formula  symmetry  case  theory  remark  result  measured
ordered Ta0.5Nb0.5Si2  P2  -  DFT-PBEsol  -  enthalpy of formation -0.62 eV/atom  -
MnGeN2  P3m1  +2% biaxial strain in the (0001) plane  DFT-PBE  not the ground state; doubtful  electronic density of states near the Fermi level (within about 0.2 eV) 0.598 states/eV per atom; DOS spin polarization near E_F 8.46 %; strain energy E_s 0.990 meV atom⁻¹  -
HfSnS4  P-3m1  +2.4% biaxial strain in the (0001) plane, other dimensions held  PBE+D3(BJ)  without LO-TO splitting  top zone-centre optical mode 336 cm⁻¹  -
HgZnSSe  R3m  +3% biaxial strain in the (0001) plane  PET-OMat-S (machine-learned potential)  -  mean atomic volume 26.2 Å^3/atom  -
HfWS2Te2  P-6m2  -3% biaxial strain in (0001), no Poisson relaxation  rev-vdW-DF2  -  ⟨d_NN⟩ 2.633 Å; minimum first-shell distance around Hf 2.535 Å; maximum distance from Hf to its first-shell neighbors 2.535 Å  -
scandium orthophosphate  I-4  -  PBE0  -  calculated band gap 7.49 eV  ScPO4 (I41/amd): optical gap 7.5 eV (powder, exciton peak in VUV luminescence excitation spectrum)
ordered Mg0.5Zn0.5O  Pm  +1% biaxial strain in (001), no Poisson relaxation  DFT (LDA)  -  calculated E_g (direct) 2.171 eV  Mg0.5Zn0.5O (alloy, P63mc): band gap 4.5 eV (film)
MnCs3F7  P4/mbm  -  PBE+U  -  unit-cell parameter a 8.574 Å; c 6.314 Å  a = 8.369, c = 6.233 Å (K3SiF7 type)